At the r2SCAN+SOC level, tetragonal ScPt2In (P4/mmm, tetragonal) shows a formation energy of -0.95 eV/atom.
According to DFT-r2SCAN, orthorhombic NbRu3 (Pmm2, orthorhombic) has a volume of 14.5 Å^3/atom.
According to DFT-HSE06, tetragonal Ga3P2Sb (P-4m2, tetragonal) has a volume of 23.0 Å^3/atom.
At the DFT-r2SCAN level, tetragonal K2In2PbSn (P4mm, tetragonal) (remark: doubtful) shows a N(E) within ~0.4 eV of EF of 0.225 states/eV per atom.
At the DFT-PBEsol level, In3AsS3 (Cm) (+3% uniaxial strain along [001]) (remark: without LO-TO splitting) shows a highest phonon wavenumber at q = 0 (without LO–TO splitting) of 335 cm^-1.
According to r2SCAN+rVV10, orthorhombic Mg2CdPt3Zn2 (Immm, orthorhombic) has a N(E) within ~0.2 eV of EF of 0.251 states/eV per atom.
According to LDA+U, SrCoO6Br (P312) (on the lattice of SrCoO6I) has a min. optical phonon freq. at Γ (imag. as negative) of 121.0 cm^-1.
According to vdW-DF2, trigonal AuGa4AlSb6 (P3m1, trigonal) has a N(E) within ~0.4 eV of EF of 0.335 states/eV per atom.
According to optPBE-vdW, monoclinic HfZrTiS2Se4 (Cm, monoclinic) has a volume of 24.4 Å^3/atom.
At the DFT-r2SCAN level, tetragonal LaPd2GeSi (I4mm, tetragonal) shows a N(E) within ~0.2 eV of EF of 0.493 states/eV per atom.
At the DFT-r2SCAN level, tetragonal TiIrCoGe (I-4m2, tetragonal) (+1% uniaxial strain along [001]) shows a min. optical phonon freq. at Γ (imag. as negative) of 120.4 cm^-1.
According to DFT-PBEsol, cubic SrF2 (Fm-3m, cubic) has a volume of 16.0 Å^3/atom. In experiments on it, the volume is 16.26 Å³/atom (diffraction).
According to PET-OMAD-S (machine-learned potential), Ge2N2O (Cmc21) has a min. optical phonon freq. at Γ (imag. as negative) of 133.1 cm^-1.
According to TM, trigonal TiSnTe4 (P3m1, trigonal) (-0.75% biaxial strain in the (0001) plane) has a calculated band-gap energy of 0.00 eV.
According to DFT-PBEsol, trigonal Mg3Mn3Se4Te2 (P3m1, trigonal) (remark: not the ground state) has a formation energy of -0.57 eV/atom.
According to DFT-r2SCAN, tetragonal NaCd2GaO4 (I-42m, tetragonal) (remark: doubtful: two programs disagree under PBEsol) has a length of lattice vector c of 8.542 Å.
At the AM05 level, tetragonal BaCu2P2 (P4/nmm, tetragonal) shows a formation energy of -0.54 eV/atom.
According to OFR2, orthorhombic W2N (Pnnm, orthorhombic) has a N(E) within ~0.2 eV of EF of 0.558 states/eV per atom.
According to DFT-PBEsol, trigonal BaMgPd2Cd2 (P-3m1, trigonal) has a N(E) within ~0.2 eV of EF of 0.433 states/eV per atom.
At the BEEF-vdW level, trigonal NaAlSe2 (P-3m1, trigonal) shows a formation energy of -0.99 eV/atom.
At the DFT-HSE06 level, tetragonal KGaTe2 (I4/mcm, tetragonal) shows a calculated minimum direct band gap of 1.728 eV.
At the DFT (LDA) level, AlN (Fm-3m) (+1.2% shear strain between [110] and [001]) shows a calculated minimum direct band gap of 5.910 eV. In experiments on AlN (F-43m), the smallest direct gap is 5.93 eV (film, spectroscopic ellipsometry).
At the r2SCAN+rVV10 level, trigonal GaSi2HS (P3m1, trigonal) (remark: doubtful) shows a reciprocal of the direction-averaged inverse hole effective mass of 0.295 m_0.
At the DFT-r2SCAN level, tetragonal InSn (P4/mmm, tetragonal) (-1% uniaxial strain along [100]) (remark: doubtful: the k-mesh, or the interpolation on it, may be too coarse) shows a length of lattice vector c of 5.273 Å, a mass per unit volume of 7.238 g cm⁻³, an avg. NN distance rNN of 3.168 Å, a minimum first-shell distance around Sn of 3.168 Å, a d_max from Sn to its first coordination shell of 3.469 Å and an average Poisson strain of 0.264 %.